Simulation summary

| formula | symmetry | system | functional | remark | result | experiment |
|---|---|---|---|---|---|---|
| rhombohedral ZrTiMn₄ | R3m, #160 | - | r2SCAN meta-GGA | - | incompressibility 72 GPa | - |
| monoclinic MgCr(CO₃)₂ | C2, #5 | - | r2SCAN+U+rVV10 | - | theoretical density 3.39 g/cm³; energy above the convex hull of competing phases 75 meV per atom | - |
| monoclinic Cs₇KTl₄Mn₄Br₁₂Cl₁₂ | Cm, #8 | - | HSE06 hybrid DFT | - | HSE06 mean altermagnetic band splitting 0.079 eV | - |
| tetragonal MnFe₃AlB₄ | P4₂mc, #105 | - | r2SCAN meta-GGA | - | maximum on-site magnetic moment 2.10 μ_B; saturation magnetic polarisation Js 1.07 T; absolute spin polarisation at the Fermi level 5 %; E(lowest non-FM order) − E(FM) 20.2 meV per magnetic atom | - |
| monoclinic AlMo₃N₅ | C2/m, #12 | - | r2SCAN meta-GGA | - | cell volume per atom 10.1 A^3/atom | - |
| cubic La₁₂Ni₆Ru | Im3̄, #204 | - | r2SCAN meta-GGA | - | E_form -0.17 eV/atom | - |
| tetragonal LiCu₁₀Ta₄Ni₂S₁₆ | P4̄m2, #115 | - | r2SCAN+rVV10 | the magnetic order is undecided | maximum on-site magnetic moment 0.43 μ_B; saturation magnetic polarisation Js 0.02 T; absolute spin polarisation at the Fermi level 100 %; E(lowest non-FM order) − E(FM) 0.0 meV per magnetic atom | - |
| monoclinic Bi₂VO₄ | P2₁/c, #14 | - | r2SCAN+U+rVV10 | - | cell volume per atom 15.7 A^3/atom | - |
| cubic Ni₂TiO₄ | Fd3̄m, #227 | - | r2SCAN+U | - | theoretical density 5.23 g/cm³ | - |
| Ba2CaIrO6 | Fm-3m | - | r2SCAN meta-GGA | - | cell volume per atom 14.7 A^3/atom | volume 14.63 Å³/atom (298 K, diffraction) |
| tetragonal CoS | P4/nmm, #129 | - | r2SCAN+rVV10 | the magnetic order is undecided | maximum on-site magnetic moment 0.54 μ_B; saturation magnetic polarisation Js 0.20 T; absolute spin polarisation at the Fermi level 40 %; E(lowest non-FM order) − E(FM) 0.0 meV per magnetic atom | - |
| BiGaO3 | R3c | - | r2SCAN meta-GGA | - | modulus of elasticity in shear 39 GPa; elastic modulus 105 GPa | - |
| orthorhombic Ni₂Si(210) slab | Pnma, #62 | no spin | r2SCAN meta-GGA | - | work function φ 5.03 eV | Ni2Si (Pnma): work function 4.94 eV |
| hexagonal TaC | P6₃/mmc, #194 | no spin | r2SCAN meta-GGA | - | modulus of elasticity in shear 192 GPa; elastic modulus 485 GPa | TaC (B1, Fm-3m): shear modulus 220 GPa (300 K); TaC (Fm-3m): Young's modulus 579 GPa |
| ScSn3Bi5 | P3m1 | - | r2SCAN+rVV10 | - | calculated energy band gap 0.00 eV | - |
| trigonal Ti₂Fe₃Sb | P3̄m1, #164 | - | r2SCAN meta-GGA | - | theoretical density 7.47 g/cm³; energy above the convex hull of competing phases 133 meV per atom; atomization energy per atom 4.48 eV/atom; DOS at the Fermi level 0.88 per eV per atom | - |
| rhombohedral ThHf₂Fe₉(011̄8) slab | R3m, #160 | - | r2SCAN meta-GGA | - | surface energy γ 2.09 J/m^2 | - |
| monoclinic CuAs₂ | P2₁/c, #14 | - | r2SCAN meta-GGA | - | cell volume per atom 19.4 A^3/atom | - |
| kaliochalcite (KCu₂H₃S₂O₁₀) | - | - | r2SCAN meta-GGA | - | modulus of elasticity in shear 32 GPa; elastic modulus 80 GPa | - |
| rhombohedral MnCo₂As₂ | R3m, #160 | - | r2SCAN+rVV10 | - | maximum on-site magnetic moment 3.72 μ_B; saturation magnetic polarisation Js 0.89 T; absolute spin polarisation at the Fermi level 45 %; E(lowest non-FM order) − E(FM) 11.9 meV per magnetic atom | - |
| rhombohedral CuZr₂N₃ | R3̄m, #166 | - | r2SCAN meta-GGA | - | calculated min. direct gap 1.70 eV | - |
| TaFe2As3 | P63/mmc | - | r2SCAN+rVV10 | - | theoretical density 9.05 g/cm³; energy above the convex hull of competing phases 100 meV per atom; atomization energy per atom 4.79 eV/atom; DOS at the Fermi level 0.45 per eV per atom | - |
| triclinic RuAu₃P₃ | P1̄, #2 | - | r2SCAN+rVV10 | - | theoretical density 11.32 g/cm³; energy above the convex hull of competing phases 63 meV per atom; atomization energy per atom 4.40 eV/atom; DOS at the Fermi level 0.16 per eV per atom | - |
| monoclinic InAlTe₃ | Cc, #9 | - | r2SCAN+rVV10 | - | cell volume per atom 34.1 A^3/atom | - |
| rhombohedral Hf₄Nb₂Fe₇ | R3̄m, #166 | - | r2SCAN meta-GGA | - | cell volume per atom 15.3 A^3/atom | - |
| orthorhombic Ag₂SiO₃ | Cmc2₁, #36 | - | r2SCAN+rVV10 | - | modulus of elasticity in shear 22 GPa; elastic modulus 61 GPa | - |
| monoclinic BiScTe₃ | P2₁/m, #11 | - | r2SCAN+rVV10 | - | theoretical density 6.29 g/cm³; energy above the convex hull of competing phases 13 meV per atom; atomization energy per atom 3.70 eV/atom | - |
| tetragonal MnPd₂Al₆ | I4/mmm, #139 | double counting: fixed, bands: pbesol, kelvin: 600 | PBEsol+DMFT at 600 K with a fixed double counting, paramagnetic | - | Eg (DMFT, paramagnetic) 0.0 eV; maximum persistent local moment μ_loc (one Cartesian component, paramagnetic DMFT) 2.55 μ_B; highest DMFT-calculated instantaneous local moment along the quantization axis 2.93 μ_B | - |
| trigonal La₂WO₅(O₂) | P3, #143 | - | PET-MAD, harmonic, on a structure that the potential relaxed and DFT didn't | - | lowest Γ-point optical phonon frequency from a machine-learned potential (negative if imaginary) 58 1/cm; highest zone-centre mode wavenumber from an ML force field neglecting LO/TO splitting 900 1/cm; lowest vibrational wavenumber among modes that double the unit cell (machine-learned force field, negative when imaginary) 12 1/cm; MLIP minimum phonon frequency ω_min (negative if imaginary, otherwise 0) 0 1/cm; highest phonon frequency from a machine-learned interatomic potential 904 1/cm; average phonon frequency from a machine-learning interatomic potential 339 1/cm | - |
| orthorhombic Ba₂Sb₂O₅ | Pnma, #62 | - | HSE06 hybrid DFT | - | calculated min. direct gap 3.39 eV | - |
| tetragonal Fe₅B₂P | I4/mcm, #140 | - | r2SCAN meta-GGA | - | incompressibility 207 GPa | - |
| triclinic Ga₆Se | P1̄, #2 | no spin | r2SCAN meta-GGA | - | theoretical density 5.77 g/cm³; atomization energy per atom 2.90 eV/atom; DOS at the Fermi level 0.238 per eV per atom | - |